K3LuTa2O8 (P-3m1, trigonal) by r2SCAN+D3(BJ)-ATM (remark: without LO-TO splitting) → highest Γ-point phonon frequency 926 cm⁻¹
MoN2 (Fd-3m, cubic) by BLYP (remark: without LO-TO splitting) → highest Γ-point phonon frequency 1114 cm⁻¹
Zn4SbPN6 (Cm, monoclinic) by HSE06 (remark: without LO-TO splitting) → highest Γ-point phonon frequency 925 cm⁻¹
Zn4STe3 (Amm2) by PET-OMat-S (machine-learned potential) (remark: without LO-TO splitting) → highest Γ-point phonon frequency 243 cm⁻¹
CaZr2Pd2 (I4/mmm, tetragonal) by GGA-PBEsol (remark: without LO-TO splitting) → highest Γ-point phonon frequency 214 cm⁻¹
K3NaCl4 (Cmmm) by r2SCAN+D4 (remark: without LO-TO splitting) → highest Γ-point phonon frequency 186 cm⁻¹
Ruddlesden–Popper Sr3Ti2O7 (I4/mmm) by r2SCAN+D3(BJ)-ATM (remark: without LO-TO splitting) → highest Γ-point phonon frequency 696 cm⁻¹
CaMn2NAs (Cmcm) by r²SCAN (remark: without LO-TO splitting) → highest Γ-point phonon frequency 743 cm⁻¹
CdAg2TiS4 (I-4) by PET-OMat-S (machine-learned potential) (remark: without LO-TO splitting) → highest Γ-point phonon frequency 387 cm⁻¹
Pb2TiNbO6 (P4/mmm, tetragonal) by HSE06 (remark: without LO-TO splitting) → highest Γ-point phonon frequency 610 cm⁻¹
PbTe (P6_3/mmc, hexagonal), biaxially strained by +2.4% in the (11-20) plane by MACE-MPA-0 (machine-learned potential) (remark: without LO-TO splitting) → highest Γ-point phonon frequency 98 cm⁻¹ [lab value: unstrained PbTe (rocksalt, Fm-3m): highest zone-centre phonon 31.46 cm⁻¹ (296 K, inelastic neutron scattering)]
SrCaO2 (I41/amd), -1.5% uniaxial strain along [110] by r²SCAN (remark: without LO-TO splitting) → highest Γ-point phonon frequency 357 cm⁻¹